Computed values

[r²SCAN] Ir2CoNi5Si8 in Pm, +1.5% biaxial strain in the (001) plane: calculated energy band gap = 0.0 eV
[PBE+U] RbLiCoO2 in Cccm: magnetic moment per atom = 0.0 μB/atom
[PBE+rVV10L] InAlAsSb in P3m1 (remark: without LO-TO splitting): highest optical phonon frequency at Γ = 335 cm-1
[r²SCAN] L12 PtCu3 (remark: doubtful): mean Fermi velocity ⟨v_F⟩ = 6.477 10⁵ m/s
[MACE-MPA-0 (machine-learned potential)] GeSiCSn in P3m1: volume per atom = 18 Å3/atom
[DFT-LDA] hexagonal-diamond Ge, -1.6% biaxial strain in the (10-10) plane (remark: doubtful: the k-mesh, or the interpolation on it, may be too coarse): min. optical phonon freq. at Γ (imag. as negative) = 42.25 cm-1
[r²SCAN] VMo3N4 in P-3m1, +1% biaxial strain in the (0001) plane: DOS within ~0.2 eV of E_F = 0.410 states/eV per atom, strain energy per atom = 4.003 meV atom⁻¹, mean in-plane stress σ_∥ (positive = tensile) = 6.787 GPa
[SevenNet-l3i5 (machine-learned potential)] SnS2O6 in Pa-3: enthalpy of formation = -1.2 eV atom⁻¹
[RPBE] TiNbN2 in P4/mmm: volume per atom = 10 Å3/atom
[GGA-PBE] KCa4AsO3 in P-6m2, -2% biaxial strain in the (10-10) plane: calculated direct band gap = 1.589 eV
[rev-vdW-DF2] BaAl2ZrO6 in R32 (remark: doubtful: it includes the strain energy of another functional's geometry): enthalpy of formation = -3.1 eV atom⁻¹
[GGA-PBEsol] Ge4SSe2Te in Cm: ρ = 5.641 g cm⁻³, mean nearest-neighbor separation = 2.625 angstrom, a-axis length = 13.49 angstrom, unit-cell parameter b = 3.951 angstrom, c-axis length = 6.800 angstrom, cell angle beta (conventional cell) = 99.09 deg
[GFN1-xTB (tight binding)] 3C-SiC in F-43m, -1% biaxial strain in the (111) plane: volume per atom = 11 Å3/atom; vs expt.: unstrained SiC (F-43m): volume = 10.35 Å³/atom (diffraction)
[GGA-PBEsol] calcite-type VBO3, -1.2% biaxial strain in the (0001) plane: (0001) out-of-plane strain = 1.399 %
[DFT-LDA] La2MnFeSi2 in P-4m2: DOS within ~0.2 eV of E_F = 1.155 states/eV per atom, spin polarization near E_F = -39.07 %, maximum spin magnetic moment on a single atom = 1.175 μB
[HSE] GaNbO4 in P-4m2: calculated energy band gap = 3.7 eV
[GGA-PBEsol] ZrCrN2 in P4/mmm, on the lattice of ZrTiN2: min. optical phonon freq. at Γ (imag. as negative) = 158.1 cm-1
[GGA-PBE] Y6ScInN8 in C2/m: directionally averaged hole effective mass (harmonic mean) = 0.514 m₀
[DFT-LDA] Ti2NbVSi4 in Pmmm (remark: doubtful: it includes the strain energy of another functional's geometry): enthalpy of formation = -0.5 eV atom⁻¹
[GGA-PBE] ZrW2TiSi4 in Pmm2, at 16 GPa: volume per atom = 14 Å3/atom
[GGA-PBEsol] double perovskite Ba2YNbO6, -1.5% biaxial strain in the (110) plane: volume per atom = 15 Å3/atom; vs expt.: unstrained Ba2YNbO6 (Fm-3m): volume = 14.99 Å³/atom (diffraction)
[r²SCAN] AgGeVO5 in C2/c: maximum spin magnetic moment on a single atom = 0.000 μB
[WC] Co2CuAl in P-6m2: magnetic moment per atom = 0.6 μB/atom
[r²SCAN] SnGeTe2 in R-3m, +1.6% biaxial strain in the (0001) plane: (0001) out-of-plane strain = -1.295 %
[rSCAN] fcc Ti: volume per atom = 17 Å3/atom; vs expt.: Ti (P63/mmc): volume = 17.66 Å³/atom (diffraction)
[SevenNet-l3i5 (machine-learned potential)] orthorhombic MgGeN2: enthalpy of formation = -0.6 eV atom⁻¹
[revTPSS] NbWAl10 in P312, +1.5% biaxial strain in the (0001) plane, other dimensions held: calculated energy band gap = 0.0 eV
[GGA-PBEsol] HfSn3O8 in I-42m: electron band mass = 0.22 m₀
[PBE+U] Mg7FeGe4O16 in P-1: maximum spin magnetic moment on a single atom = 3.740 μB
[CHGNet 0.3.0 (machine-learned potential)] MnFeCo3Ni3 in P4mm, +1.5% uniaxial strain along [001]: volume per atom = 11 Å3/atom
[GW (G₀W₀@PBE)] MgZnO2 in P3m1: calculated energy band gap = 3.4 eV; vs expt.: Mg0.5Zn0.5O (alloy): band gap = 4.5 eV (film)
[DFT-LDA] SnSiO4 in P21 (remark: doubtful: it includes the strain energy of another functional's geometry): enthalpy of formation = -2.3 eV atom⁻¹